First-principles data

Cs₃NiCl₅ (space group No. 11) by r²SCAN+U => calculated least direct gap 3.22 eV
Tl2Ra2O5 (space group Cc) by r2SCAN => energy to give off O2 2.99 eV per molecule, mass that the first step gives off as O2 1.1 %
K₃NiF₆ (space group No. 14) by r²SCAN+U => density 3.04 g/cm³, energy above competing phases 4 meV/atom
FeSi(PO₄)₂ (space group No. 12) by r²SCAN+U => largest atomic moment 3.40 μB, magnetisation 0.00 T, lead of parallel spins over the best other order 0.0 meV per magnetic atom
CsTiO(PO4) (space group P-3) by r2SCAN => formation energy -2.71 eV/atom
VZn₃ (space group No. 123) by r2SCAN => calculated band gap 0.00 eV
BaFeAlO4 (space group C2) by r²SCAN+U => formation energy -2.77 eV/atom
TlYTe₂ (space group No. 166) by r2SCAN => net magnetic moment 0.00 μB/atom
V₃ReB₄ (space group No. 25) by r2SCAN => net magnetic moment 0.00 μB/atom
MnFeF₆ (space group No. 14) by PBE => calculated band gap 0.00 eV
NbRu (space group P4/mmm) by PBE => bulk modulus 236 GPa
Li₂ZnSiSe₄ (space group No. 82) by HSE06 => calculated band gap 3.75 eV
P₈Cl (space group No. 12) by r²SCAN+rVV10 => formation energy -0.11 eV/atom
LaPtSi (space group No. 109) by PBE => formation energy -1.15 eV/atom
Y2NiAu (space group Fm-3m) by r2SCAN => formation energy -0.58 eV/atom
K4Cu4AlF15 (space group Pm) by r2SCAN => volume 13.2 Å³/atom
FeSc₂CrN₄ (space group No. 5) by a study of an altermagnet's splitting in HSE06 (with r²SCAN+rVV10's k-mesh correction) (remark: from a coarse k-mesh) => mean altermagnetic splitting in HSE06 0.103 eV
CuSeCN (space group No. 186) by r2SCAN => density 3.58 g/cm³, energy above competing phases 355 meV/atom, cohesive energy 4.45 eV/atom
Sr₂MnSbO₆ (space group No. 139) by r2SCAN => net magnetic moment 0.40 μB/atom
KNiCoF₆ (space group No. 10) by r²SCAN+U => calculated least direct gap 1.72 eV
Rb5AuP2 (space group R-3m) by r²SCAN+rVV10 => bulk modulus 22 GPa
Li₂GeF₆ (space group No. 162) by r2SCAN => net magnetic moment 0.00 μB/atom
α-RbN₃ by HSE06 => calculated band gap 5.60 eV
Tm3Cu4Ge4 (space group Immm) by PBE => density 9.17 g/cm³, energy above competing phases -37 meV/atom, states at Fermi level 0.21 per eV per atom
Ta5W3PdSe (space group P4/nmm) by PBE => density 15.28 g/cm³, energy above competing phases 1 meV/atom, cohesive energy 7.46 eV/atom, states at Fermi level 0.49 per eV per atom
K₇Mn₂O₆I₃ (space group No. 8) by r2SCAN => net magnetic moment 0.00 μB/atom
elpasolite Cs2NaLaBr6 (space group Fm-3m) by HSEsol => volume 38.0 Å³/atom
SiClF₃ (space group No. 36) by r²SCAN+D4 => volume 17.7 Å³/atom
BaCrF₄ (space group No. 36) by r²SCAN+U => density 4.80 g/cm³
Fe2SbO6 (space group Cm) by r2SCAN => density 5.82 g/cm³, energy above competing phases 33 meV/atom, cohesive energy 4.72 eV/atom
CsCl-type ScCu by r²SCAN+rVV10 => volume 16.8 Å³/atom; vs measured: volume = 17.26 Å³/atom (diffraction)
KTiF₅ (space group No. 63) by PBE => net magnetic moment 0.00 μB/atom